Simulation summary

[DFT (r2SCAN)] spinel Cr2HgSe4: compression modulus = 72 GPa; vs observed: bulk modulus = 77.7 GPa (powder, high-pressure equation of state)
[the study of adsorption in HSE06 (starting from r2SCAN+rVV10's structures)] rhombohedral InSe (0001) surface: E_ads(C) from HSE06 = 7.17 eV
[the study of a defect (r2SCAN+rVV10, against HSE06's band edges, with one trapped carrier's self-interaction removed)] Cd4TeSe3 (Pmm2, #25), substitutional Ag on the Cd site: defect formation enthalpy at mid-gap E_F under the growth conditions most favourable to the defect = 0.68 eV
[r2SCAN+rVV10] Sr3MgSi2O8 (C2/c): average volume per atom = 13 Å³ per atom; vs observed: Sr3MgSi2O8 (P21/c): volume = 12.78 Å³/atom (diffraction)
[HSE06, as a correction to r2SCAN+rVV10] AlGaN2 (10-10) surface (P3m1, #156): HSE06 ionization potential = 6.48 eV, depth of the HSE06 conduction band edge below the vacuum level at the most stable surface = 2.23 eV
[DFT (r2SCAN)] SrAuGa6 (P4/mmm): heat of formation = -0.4 eV per atom
[r2SCAN+rVV10] Ga4HgP4Se (0001) surface (R3m, #160) (remark: may be polar): surface energy per unit area = 0.9 J/m^2
[DFT (r2SCAN)] Cr2B3 (111) surface (Cmcm, #63): surface energy per unit area = 2.5 J/m^2
[DFT (r2SCAN)] PbRh2Ba2 (Immm, #71): calculated energy band gap = 0.0 eV
[r2SCAN+rVV10] CuAlSnS4 (P4122): rigidity modulus = 45 GPa, elastic modulus (E) = 115 GPa
[r2SCAN+rVV10] ZrMgO3 (R-3, #148): electron density-of-states effective mass = 13.52 mₑ, density of states effective mass of holes m_dh = 15.92 mₑ, smallest splitting between the lowest and next conduction bands near the conduction band minimum = 0.23 eV, electron effective mass in the lightest direction = 2.82 mₑ, effective electron mass m_n* in the direction of largest mass = 8.61 mₑ, energy of the lowest opposite-spin conduction state above the conduction band minimum = 0.00 eV
[r2SCAN+rVV10] Pr4SbSe3 (Cmmm): rigidity modulus = 37 GPa, elastic modulus (E) = 95 GPa
[DFT-PBEsol] Co2GaGe2 (P-3m1): compression modulus = 155 GPa
[r2SCANh] VO2(B) (C2/m) (remark: the magnetic order is undecided): net magnetic moment μ = 0.3 μ_B/atom
[DFT (r2SCAN)] Mn2EuB6 (Immm, #71): heat of formation = -0.5 eV per atom
[DFT (r2SCAN)] TiNbC (P3m1), (10-13) surface: surface energy per unit area = 2.4 J/m^2
[r2SCAN+D4] Y3C (01-13) surface (P-3m1, #164): surface energy per unit area = 1.1 J/m^2
[DFT (r2SCAN)] Fe2GdGeC (Cmcm, #63): rigidity modulus = 76 GPa, elastic modulus (E) = 192 GPa
[DFT (r2SCAN)] Heusler AlHfCu2: rigidity modulus = 59 GPa, elastic modulus (E) = 155 GPa
[DFT (r2SCAN)] Co4Gd3Ge4 (I-43m, #217): average volume per atom = 17 Å³ per atom
[the study of doping limits (r2SCAN, against HSE06's band edges)] inverse spinel SnMg2O4 (Imma, #74): VBM-referenced Fermi energy at the hole-doping limit = 1.85 eV, n-type doping limit below the conduction band minimum = 0.04 eV
[r2SCAN+rVV10] GaLa2Te (Cmcm, #63), neutral vacant Te site: ΔM_tot per vacancy = 0.75 Bohr magnetons
[DFT (r2SCAN)] RuO3 (P6322, #182): average volume per atom = 10 Å³ per atom
[hybrid DFT (HSE06)] MgSr2TeO6 (C2/m, #12): calculated E_g (direct) = 4.66 eV